We ran r²SCAN on B2 AlCo [Pm-3m] and found that its bulk modulus B0 is 202 GPa. As measured, it has a bulk modulus of 162 GPa.
We ran MACE-MPA-0 (machine-learned potential) on tetragonal HfO8Si2Zr [I-4m2] (remark: without LO-TO splitting) and found that its ω_max(Γ) is 960 cm-1. In experiments on HfO8Si2Zr (alloy, I41/amd), the highest zone-centre phonon is 1014 cm⁻¹ (Raman spectroscopy).
When trigonal Al3NiPtRh [P3m1] is calculated with vdW-DF-C09, the formation energy from the elements is -0.84 eV atom⁻¹.
We ran HSE06 on rutile GeO2 and found that its calculated Eg^dir is 3.030 eV. As measured, it has a band gap of 4.68 eV (rutile).
We ran WC on hexagonal NbS2Se2Ta [P-6m2] (in the TaReS2Se2 lattice) and found that its electronic density of states near the Fermi level (within about 0.2 eV) is 0.848 states/eV per atom.
We ran GGA-PBE on monoclinic Ge3N8Si2Sn [Pm] (remark: doubtful) and found that its hole eff. mass (directional harmonic avg.) is 1.855 m0.
When tetragonal CdFeO2 [P4/mmm] (in the MgCdO2 lattice) is calculated with LAK, the electronic density of states near the Fermi level (within about 0.2 eV) is 0.846 states/eV per atom, the Fermi velocity averaged over the Fermi surface is 1.487 10⁵ m/s, the spin polarization near the Fermi level is -98.16 % and the maximum local spin moment is 3.725 μB.
We ran rev-vdW-DF2 on tetragonal CdO4Sn3 [P4mm] and found that its lattice constant a is 3.920 Å, its c lattice constant is 9.391 Å, its crystallographic density Dx is 6.128 g/cm3 and its mean nearest-neighbour distance is 2.230 Å.
When rhombohedral AlFeO3 [R32] (pressure: 4 GPa) is calculated with r2SCAN+rVV10, the magnetization M is 0.00 μB/atom. Experiment gives AlFeO3 (orthorhombic, Pna21) at ambient pressure a saturation moment per atom of 0.08 μB (powder, approximate, spontaneous magnetization per Fe).
When rhombohedral FeNi2Pd [R3m] is calculated with MACE-MPA-0 (machine-learned potential), the volume per atom is 12.6 A^3/atom.
We ran PET-MAD-S 1.6 (machine-learned potential) on tetragonal PbTiO3 [P4mm] (+1.6% biaxial strain in the (001) plane) and found that its lowest Γ-point phonon frequency excluding acoustic modes (imaginary reported as negative) is 80.20 cm-1.
When trigonal S2Te2TiW [P3m1] is calculated with rev-vdW-DF2, the electronic density of states near the Fermi level (within about 0.2 eV) is 0.418 states/eV per atom.